Computed values

r²SCAN+rVV10 predicts that Cu₂ZnSiTeSe₃(11̄1) surface (space group P1) (remark: from the mean of two faces 0.8 eV apart; a learned potential puts a cut that couldn't be used 0.11 J/m² lower) has a semilocal IP of 5.67 eV and a semilocal EA of 4.45 eV.

HSE06 predicts that Sm₂Te₃ (space group Immm) (remark: 4f levels left out) has a calculated band gap Eg of 1.10 eV. Measurements on Sm2Te3 (Pnma) find a band gap of 0.7 eV.

r2SCAN predicts that GaSb(BO₃)₂(001) surface (space group C2) has a surface energy per unit area of 0.61 J m⁻².

PBEsol predicts that Pt₃Sn₂Sb₄ (space group Pm) has a shear modulus of elasticity of 44 GPa and an E-modulus of 116 GPa.

HSE06 gives K₃Ca₂TaO₆ (space group C2/m) a calculated lowest direct bandgap of 5.70 eV.

HSE06 gives CaSnO3 (space group Pnma) a calculated band gap Eg of 4.27 eV. Measurements on it find a band gap of 4.4 eV (powder, diffuse reflectance).

HSE06, of the electrons alone, at long wavelengths gives tetragonal BaWO₄ a birefringence Δn of 0.002 and a real part of the refractive index of 1.769. Experiment gives it a refractive index of 1.84 (tetragonal, at 1064 nm).

r2SCAN gives La₃Ga₅SiO₁₄ (space group P3) a cell volume per atom of 12.8 Å^3/atom.

r2SCAN predicts that Pb2MoO5 (space group C2/m) has an enthalpy of formation of -1.80 eV/atom. Experimentally, it has a formation enthalpy of -1.651 eV/atom (298.15 K, solution calorimetry).

HSE06 gives Hg₈Zn₃FeSe₁₂ (space group P1) a calculated band gap Eg of 0.72 eV.

the study of adsorption in HSE06+D4 (starting from r²SCAN's structures) predicts that C11b WSi₂(110) surface has a ΔE_ads of O (HSE06-D4) of -0.81 eV, a ΔE_ads of N (HSE06-D4) of -1.39 eV and a ΔE_N* − ΔE_O* at the HSE06-D4 level of -0.58 eV.

r²SCAN+rVV10 predicts that K₃TeCl (space group P2₁/m) has an enthalpy of formation of -1.58 eV/atom.

r²SCAN+U gives a V_O (q = 0) center in TmCrO₃ (space group Pnma) (at the O-rich extreme) an energy of formation of 5.90 eV.

r2SCAN predicts that NiSn (space group Pmmn) has a cell volume per atom of 16.6 Å^3/atom. In the lab, NiSn (P63/mmc) shows a volume of 18.18 Å³/atom (diffraction).

r2SCAN predicts that U2Ni21B6 (space group Fm-3m) (remark: the magnetic order is undecided) has a maximum magnetic moment on an individual atom of 0.48 μ_B, a volume magnetization μ0M of 0.03 T, an absolute DOS spin polarization at EF of 7 % and an energy change from FM to the most stable non-FM ordering of 2 meV per magnetic atom.

PBEsol predicts that ordered TiGe₀.₅Si₁.₅ (space group Pmmn) has a magnetization M of 0.00 Bohr magnetons per atom.

a fit to the RPA's screening (on r²SCAN's bands) predicts that Mg2Al2Se5 (space group P-3m1) has an inverse screening length of 1.20 Å⁻¹.

r²SCAN+rVV10 gives AgCd₈Zn₂₃Te₃₂ (space group P4̄2m) a cell volume per atom of 29.7 Å^3/atom.

r²SCAN+rVV10 gives LaSc₃Te₆ (space group P2₁/m) an enthalpy of formation of -1.53 eV/atom.

PBEsol with ACBN0's U's predicts that Fe2WO6 (space group Pbcn) has a mean Hubbard parameter U for the p states of the most electronegative anion (ACBN0) of 5.8 eV.

HSE06 gives CuFe₈Ga₇Te₈O₄₈ (space group P312) a cell volume per atom of 10.5 Å^3/atom.

r2SCAN predicts that La₂Al₃Si (space group P6/mmm) has a bulk modulus K of 72 GPa.

r2SCAN gives NaSrAs (space group P6̄2m) a mass density of 3.80 g/cm³, a decomposition energy (negative if stable) of -74 meV per atom and an atomisation energy per atom of 2.98 eV/atom.

HSE06 gives CuGa₅S₈ (space group F4̄3m) a calculated lowest direct bandgap of 1.48 eV.

r²SCAN+rVV10 predicts that KMg₅Pt₂ (space group Immm) has a magnetization M of 0.00 Bohr magnetons per atom.

r2SCAN gives NdBN (space group Cmcm) a mass density of 6.98 g/cm³, a decomposition energy (negative if stable) of 51 meV per atom and a DOS(EF) of 0.25 per eV per atom.

RPBE gives Zr₃GaC (space group Cmcm) (remark: −1.01 eV and −1.05 eV on other faces) a RPBE-calculated hydrogen adsorption energy ΔE_H* of -0.594 eV.

r2SCAN predicts that Mg₂OS (space group Pmmn) has a shear modulus of elasticity of 64 GPa and an E-modulus of 158 GPa.

r2SCAN predicts that Cu₂MgSnS₄(213) surface (space group I4̄) (remark: may be polar) has a surface energy per unit area of 0.58 J m⁻².

r2SCAN predicts that SrIr₄In₂Ge₄ (space group I4̄2m) has a cell volume per atom of 19.2 Å^3/atom.

r2SCAN predicts that kagome-staircase Mn₃V₂O₈(110) surface has an adsorption energy of H₂O at a cation site of -1.17 eV, an adsorption energy of CO at a cation site of -0.52 eV and a ΔΔE_ads(CO − H₂O) at a metal/metalloid ion site of 0.66 eV.

r2SCAN gives double perovskite Ca₂ScSbO₆ a bulk modulus K of 163 GPa.